C7H5Cl2NO (Cc): theory against experiment

Volume
- calculated, r2SCAN+rVV10: 11.85 Å³/atom
- lab: 12.56 Å³/atom (213 K, diffraction)